Calculated properties

rhombohedral Ba3As2O8 in No. 166
functional: GGA-PBEsol
volume: 16 Å³/atom
expt.: volume 15.63 Å³/atom (diffraction)

In4S4TeSe in P1
functional: PET-OMat-S (machine-learned potential)
volume: 25 Å³/atom

cubic ordered CdTe0.25Se0.75 in No. 215
functional: r2SCAN meta-GGA
volume: 30 Å³/atom

NaLi7B4O10 in P1
functional: GGA-PBE
volume: 10 Å³/atom

monoclinic ordered Ge0.75Sn0.25 in No. 11
functional: MACE-MPA-0 (machine-learned potential)
volume: 26 Å³/atom

zinc-blende boron phosphide
functional: GGA-PBE
volume: 12 Å³/atom
expt.: volume 11.77 Å³/atom (diffraction)

tetragonal tungsten disilicide in No. 139
functional: GGA-PBEsol
volume: 13 Å³/atom
expt.: volume 13.48 Å³/atom (diffraction)

triclinic SnGeTeSe in No. 1
functional: GGA-PBE
volume: 29 Å³/atom

orthorhombic Ga3AlP3As in No. 38
functional: DFT-LDA
volume: 21 Å³/atom

tetragonal TaVGeSi3 in No. 99
functional: GGA-PBEsol
volume: 14 Å³/atom

hexagonal indium monotelluride (InTe) in No. 194
functional: r2SCAN+rVV10
volume: 36 Å³/atom
expt.: InTe (Fm-3m): volume 29.22 Å³/atom (diffraction)

NbP in Fdd2
functional: r2SCAN meta-GGA
volume: 16 Å³/atom